{"compound": "TiRh2Si", "space_group": "I4/mmm", "method": "PET-OMat-S (machine-learned potential)", "elastic constant C11 [GPa]": 221.3, "elastic constant C12 [GPa]": 244.4, "elastic constant C13 [GPa]": 161.7, "elastic constant C33 [GPa]": 314.0, "elastic constant C44 [GPa]": 66.42}
{"compound": "Ag2GeSTe2", "space_group": "Cmc2_1", "method": "SCAN", "remark": "doubtful: it includes the strain energy of another functional's geometry", "heat of formation [eV atom⁻¹]": -0.1}
{"compound": "UNi4Sn", "space_group": "F-43m", "method": "PBEsol", "density of states within about 0.4 eV of the Fermi energy [states/eV per atom]": 1.877}
{"compound": "AuAlSn", "space_group": "P42/mmc", "system": "1 + 1 superlattice", "method": "PBEsol", "density of states within about 0.4 eV of the Fermi energy [states/eV per atom]": 0.287, "isotropic shear modulus μ (Hill approximation) [GPa]": 15.96, "polycrystalline Young's modulus (Hill) [GPa]": 45.09, "Hill-averaged Poisson ratio": 0.413, "longitudinal acoustic velocity (polycrystalline average) [km s⁻¹]": 3.487, "S-wave velocity of the polycrystalline material [km s⁻¹]": 1.344}
{"compound": "Mg2ZnCdSSe3", "space_group": "Cm", "system": "periodic 2/2 multilayer", "method": "GLLB-SC", "me* [m_0]": 0.17}
{"compound": "Sr2AlInBi4", "space_group": "P4/mmm", "system": "periodic 1/1 multilayer", "method": "PBEsol", "heat of formation [eV atom⁻¹]": -0.4}
{"compound": "Al2S2Te", "space_group": "I4_1md", "method": "AM05", "atomic volume [Å^3/atom]": 25}
{"compound": "VPt2Ga", "space_group": "P63/mmc", "method": "PBEsol", "density of states within about 0.4 eV of the Fermi energy [states/eV per atom]": 1.135, "electron spin polarization in an energy window around EF [%]": 19.73, "largest atomic spin magnetic moment [μ_B]": 0.247}
{"compound": "WNi4", "space_group": "Immm", "method": "PBEsol", "atomic volume [Å^3/atom]": 11, "experiment": "WNi4 (I4/m): volume 11.67 Å³/atom (diffraction)"}
{"compound": "MnFeB", "space_group": "P4/nbm", "system": "periodic 2/2 multilayer", "method": "PBEsol", "volumetric mass density [g/cm³]": 7.896, "average nearest-neighbor distance [Å]": 2.098, "cell parameter a [Å]": 4.990, "c-axis length [Å]": 8.214, "average distance d_avg from Mn to the 15 nearest atoms [Å]": 2.441, "average distance d_avg from Fe to the 15 nearest atoms [Å]": 2.447}
{"compound": "BaPtGaSnGe", "space_group": "Aem2", "system": "periodic 1/1 multilayer", "method": "LDA", "remark": "doubtful: it includes the strain energy of another functional's geometry", "heat of formation [eV atom⁻¹]": -0.7}
{"compound": "SnSiC", "space_group": "I-4m2", "method": "vdW-DF2", "theoretical bandgap [eV]": 0.0}
{"compound": "La2AuZnSi2", "space_group": "P-6m2", "method": "r2SCAN", "atomic volume [Å^3/atom]": 23}
{"compound": "HfFeAg4", "space_group": "F-43m", "method": "HSE06", "total magnetic moment per atom [Bohr magnetons per atom]": 0.3}
{"compound": "SiC", "space_group": "Cmmm", "method": "PET-MAD-S 1.6 (machine-learned potential)", "atomic volume [Å^3/atom]": 14, "experiment": "SiC (R3m): volume 10.36 Å³/atom (diffraction)"}
{"compound": "Ba2CuAgSb2", "space_group": "P-6m2", "system": "periodic 1/1 multilayer", "method": "revPBE0", "atomic volume [Å^3/atom]": 31}
{"compound": "Co2CuSn", "space_group": "Amm2", "method": "PET-OMat-S (machine-learned potential)", "heat of formation [eV atom⁻¹]": 0.1}
{"compound": "ZnHfO3", "space_group": "R3c", "method": "HSE06", "me* [m_0]": 0.40}
{"compound": "Mn2FeIr2CoAlGa", "space_group": "P-4m2", "system": "periodic 2/2 multilayer", "method": "PBEsol", "atomic volume [Å^3/atom]": 12}
{"compound": "LiCaCl3", "space_group": "R3c", "method": "r2SCAN", "remark": "doubtful", "me* [m_0]": 1.64}
{"compound": "Y10CP", "space_group": "R-3m", "system": "periodic 2/2 multilayer", "method": "r2SCAN", "volumetric mass density [g/cm³]": 4.334, "average nearest-neighbor distance [Å]": 3.102, "cell parameter a [Å]": 3.680, "c-axis length [Å]": 182.7, "average distance d_avg from P to the 6 nearest atoms [Å]": 2.706, "average distance d_avg from C to the 6 nearest atoms [Å]": 2.509}
{"compound": "CrCo2Ru", "space_group": "I-4m2", "method": "RPA@PBEsol", "remark": "doubtful: it includes the strain energy of another functional's geometry", "heat of formation [eV atom⁻¹]": 0.1}
{"compound": "ZrNbMo2Ge2", "space_group": "Pmn2_1", "method": "r2SCAN", "density of states within about 0.4 eV of the Fermi energy [states/eV per atom]": 0.582}
{"compound": "HfTiS4", "space_group": "P-3m1", "system": "1 + 1 superlattice", "method": "LDA", "theoretical bandgap [eV]": 0.2}
{"compound": "BaScN3", "space_group": "Pm-3m", "method": "r2SCAN", "volumetric mass density [g/cm³]": 4.756, "average nearest-neighbor distance [Å]": 2.316, "cell parameter a [Å]": 4.278, "average distance d_avg from Sc to the 6 nearest atoms [Å]": 2.139}
{"compound": "Pb2Si5Ge5", "space_group": "Pm", "system": "1 + 1 superlattice", "method": "LDA", "theoretical bandgap [eV]": 0.0}
{"compound": "Ta3Nb3Pt2", "space_group": "R-3", "system": "periodic 2/2 multilayer", "method": "PET-MAD-S 1.6 (machine-learned potential)", "bulk modulus B0 [GPa]": 180}
{"compound": "MnCoSi", "space_group": "P63/mmc", "method": "PBEsol", "atomic volume [Å^3/atom]": 11, "experiment": "MnCoSi (Pnma): volume 12.27 Å³/atom (diffraction)"}
{"compound": "Ti2MgZnGa2", "space_group": "P-6m2", "system": "periodic 1/1 multilayer", "method": "HSE06", "bulk modulus B0 [GPa]": 102}
{"compound": "SrAuP", "space_group": "I-4m2", "method": "r2SCAN+SOC", "theoretical bandgap [eV]": 0.0}
{"compound": "CdO", "space_group": "Fm-3m", "method": "rev-vdW-DF2", "atomic volume [Å^3/atom]": 13, "experiment": "volume 12.94 Å³/atom (diffraction)"}
{"compound": "LiCoIrSi", "space_group": "F-43m", "system": "1 + 1 superlattice", "method": "LDA", "S-wave velocity of the polycrystalline material [km s⁻¹]": 3.319, "Debye temperature (elastic) [K]": 497.6}